First-principles data

PBE+D3 run on HgTe (P3221), +2.25% biaxial strain in the (0001) plane, other dimensions held finished: lowest q = 0 optical phonon frequency ν_opt (minus sign if imaginary) = 30.96 1/cm
HSE03 run on zinc monoselenide (P63mc, #186), keeping the ZnS lattice finished: theoretical Eg (direct) = 3.087 eV; vs observed: unstrained ZnSe (wurtzite, P63mc): band gap 2.83 eV (300 K)
GGA-PBEsol run on Sb2SC (P63/mmc, #194) finished: density of states within about 0.2 eV of the Fermi energy = 0.260 states/eV per atom
PET-OMat-S (machine-learned potential) run on B4N3P (Amm2) (remark: without LO-TO splitting) finished: maximum zone-center phonon frequency (no LO-TO splitting) = 1067 1/cm
GGA-PBEsol run on RuCo3Si8 (Cmmm, #65), -2.25% biaxial strain parallel to (001) finished: V/N = 12.8 Å³ per atom
GGA-PBE run on yttrium orthotantalate (C2/c, #15) (remark: doubtful: it includes the strain energy of another functional's geometry) finished: E − E(Pmn21 ordering) = 54.30 meV/atom
GGA-PBE run on BaPb2As2O8 (P1, #1), -2% biaxial strain parallel to (010) finished: me* = 0.54 m_e
GGA-PBEsol run on Cu2CdZrSe4 (I-42m) (remark: doubtful) finished: harmonic mean of the directional hole effective masses = 1.232 m_e
PBE+U run on Mn3WO6 (P-1, #2) finished: magnetic moment per atom = 0.00 μB/atom
GGA-PBE run on Cd4AlVO8 (P2/m) finished: me* = 0.56 m_e
SevenNet-0 (machine-learned potential) run on LaScAl2O6 (P-3m1) finished: ΔHf = -3.15 eV per atom
r²SCAN run on cadmium monosulfide (P63mc, #186), keeping the CdSe lattice finished: shear modulus (VRH average) = 19.19 GPa, isotropic Young's modulus in the Voigt–Reuss–Hill (VRH) scheme = 48.05 GPa, elastic constant C11 = 59.74 GPa, elastic constant C12 = 21.62 GPa, elastic constant C13 = 15.95 GPa; vs observed: unstrained CdS (P63mc): C12 54 GPa, C13 47.3 GPa; unstrained CdS (hexagonal, P63mc): shear modulus 15 GPa (293 K, polycrystal average from single-crystal data), Young's modulus 42 GPa (polycrystal, 293 K), C11 87 GPa (single crystal, 298 K)
CHGNet 0.3.0 (machine-learned potential) run on Ru3Ir (Imm2, #44), +0.8% biaxial strain parallel to (100) finished: E_strain = 1.802 meV/atom, average in-plane stress (tensile positive) = 2.401 GPa
LDA (VWN) run on MnP-type CrP (Pnma), -0.75% biaxial strain in the (001) plane finished: density of states within about 0.2 eV of the Fermi energy = 0.830 states/eV per atom
LDA run on CuGaTi2Se6 (P4/mmm, #123) (remark: doubtful: it includes the strain energy of another functional's geometry) finished: ΔHf = -0.17 eV per atom
GGA-PBE run on Na2CuSbO4 (P-6m2) finished: density of states within about 0.2 eV of the Fermi energy = 0.242 states/eV per atom
MACE-MPA-0+D3(BJ) (machine-learned potential) run on cadmium gallium sulfide (Fd-3m, #227), ε_[001] = -1.2%, uniaxial finished: V/N = 19.8 Å³ per atom; vs observed: unstrained CdGa2S4 (I-4): volume 22.37 Å³/atom (diffraction)
r²SCAN run on trigonal tellurium finished: harmonic mean of the directional hole effective masses = 0.242 m_e; vs observed: hole mass 0.19 m_e (density-of-states)
PET-OMat-S (machine-learned potential) run on Sr2SmIn (Fm-3m) finished: V/N = 37.4 Å³ per atom
SevenNet-0 (machine-learned potential) run on BaLaZr2O6 (Fm-3m, #225) finished: polycrystalline longitudinal elastic wave velocity vl = 6.094 km s⁻¹, transverse elastic wave velocity in the polycrystal = 3.145 km s⁻¹, Debye temperature ΘD from the average sound velocity = 424.4 K
GGA-PBE run on ordered TlCl0.8I0.2 (P4/mmm, #123) finished: ΔHf = -0.90 eV per atom
PBEsol+SOC run on tantalum disulphide, ultrathin sheet, ε_biax = +4% in plane finished: density of states within about 0.2 eV of the Fermi energy = 0.766 states/eV per atom, E_strain = 46.70 meV/atom, avg. in-plane σ2D (tension > 0) = 5.626 N/m
GGA-PBE run on SrSnTi2Se6 (P4/mmm, #123), P = 1.5 GPa finished: relative volume change = -2.229 %
HSEsol run on Sr3HfTi2O9 (P4/mmm, #123), P = 5 GPa finished: theoretical E_gap = 3.29 eV
GGA-PBEsol run on CuAu-type LiBi, ε_[100] = +0.8%, uniaxial finished: first-shell Li bond distance (max.) = 3.356 Å
GGA-PBEsol run on Ga4Br7 (R-3m, #166) finished: ΔHf = -0.79 eV per atom
GGA-PBEsol run on Mn3CoO4 (R-3m) finished: density of states within about 0.2 eV of the Fermi energy = 0.733 states/eV per atom, spin polarization ratio near the Fermi energy = -10.17 %, maximum spin magnetic moment on a single atom = 3.792 Bohr magnetons
LDA run on PtPbSeTe (P4/mmm) (remark: doubtful: it includes the strain energy of another functional's geometry) finished: ΔHf = -0.05 eV per atom
GGA-PBE run on GeSi4C4Sn (Imm2, #44) finished: ΔHf = 0.09 eV per atom
LDA run on Pb3HfNb2O9 (Cmmm, #65) finished: density of states within about 0.4 eV of the Fermi energy = 0.303 states/eV per atom
PET-MAD-S 1.6 (machine-learned potential) run on B1 indium mononitride, keeping the ScN lattice finished: B0 = 326 GPa; vs observed: unstrained InN (rocksalt, Fm-3m): bulk modulus 170 GPa
GGA-PBEsol run on IrPtNi6Si8 (Pm, #6), +1.2% biaxial strain parallel to (001) finished: density of states within about 0.4 eV of the Fermi energy = 0.278 states/eV per atom, E_strain = 3.346 meV/atom, average in-plane stress (tensile positive) = 3.497 GPa